DFT results

Crystal & Space group & System & Functional & Remark & Result & experiment \\
\hline
VCoSi & F-43m & - & DFT-PBE & - & average volume per atom 13.2 Å³ per atom & VCoSi (Pnma): volume = 12.23 Å³/atom (293 K, diffraction) \\
monoclinic Cd2SbPS6 & No. 8 & isolated sheet, 2 layers & PBE+D3(BJ) & doubtful & E_vac − E_CBM 4.66 eV & - \\
cubic Mn(001) surface & No. 225 & 14.0 Å film & DFT (LDA) & doubtful: it includes the strain energy of another functional's geometry & surface energy σ 3.88 J/m^2 & - \\
tetragonal Cu2Ni(001) surface & No. 139 & 10.6 Å film & DFT-PBEsol & - & mean distance to the closest neighbouring atom 2.463 angstrom; extent of the slab's atomic coordinates along the surface normal 8.716 angstrom; shortest interatomic distance 2.451 angstrom & - \\
orthorhombic NiPdGe2(100) surface & No. 31 & 7.0 Å film & DFT-r2SCAN & - & electron work function 4.59 eV & - \\
orthorhombic NiFeB2 & No. 31 & - & DFT-PBEsol & - & enthalpy of formation -0.40 eV/atom & - \\
Ga3AlO6 & R3 & Cd substituting for Al, 1 in 4 & PW91 & doubtful: it includes the strain energy of another functional's geometry & substitution energy 7.25 eV & - \\
Cd2ZnS2Se & Imm2 & (100) surface, 6.1 Å film & WC & - & ionization potential 5.89 eV & - \\
hexagonal CuSrSb(11-20) surface & No. 194 & 6.7 Å film & DFT-PBEsol & - & mean distance to the closest neighbouring atom 2.735 angstrom; extent of the slab's atomic coordinates along the surface normal 4.774 angstrom; shortest interatomic distance 2.480 angstrom & - \\
orthorhombic ZrHf3C2N2 & No. 25 & neutral N vacancy (V_N) (next to 6 Hf), 32-atom cell & DFT-r2SCAN & - & average outward movement of the atoms coordinating the defect site 0.068 angstrom; largest atomic shift in the host crystal 0.092 angstrom & - \\
Zr3Ga2 & P4/mbm & - & PET-OMat-S (machine-learned potential) & - & enthalpy of formation -0.55 eV/atom & - \\
rhombohedral TiCdO3 & - & - & DFT-PBEsol & - & total (electronic + ionic) dielectric constant 21.6 & static permittivity = 27 (powder, in the basal plane, infrared reflectance) \\
monoclinic NiPtTi2Si2(010) surface & No. 11 & 7.4 Å film & DFT-PBE & - & electron work function 4.45 eV & - \\
GeAsSe & - & neutral Se antisite on the Ge site (Se_Ge) (site 1 of 2) in a sheet, 24-atom cell, from the pure elements & DFT-PBEsol & doubtful: it includes the strain energy of another functional's geometry & E_f 1.78 eV & - \\
Bi4Sb2Te9 & - & neutral Bi antisite on the Te site (Bi_Te) (next to 3 Bi) in a sheet, 30-atom cell, from the pure elements & DFT (LDA) & doubtful: it includes the strain energy of another functional's geometry & E_f 1.04 eV & - \\
orthorhombic NbTaTiC3 & No. 44 & - & MACE-MPA-0 (machine-learned potential) & - & lowest ω_opt(Γ) (< 0 if imaginary) 143.3 cm^-1 & - \\